First-principles data

Within PET-OMAD-S+D3(BJ) (machine-learned potential), 2H-WSe2 (P63/mmc) is found to have a mean atomic volume of 18.8 Å^3/atom. Experimentally, it has a volume of 20.26 Å³/atom (diffraction). Within vdW-DF-cx, Ru2Rh (P63/mmc) is found to have a mean atomic volume of 13.5 Å^3/atom.